Crystal; Space group; Theory; net spin moment [μB/atom]; experiment
L10 FeNi; P4/mmm; PBEsol+SOC; 1.60; FeNi (alloy, Fm-3m): saturation moment per atom = 1.64 μB (magnetic induction)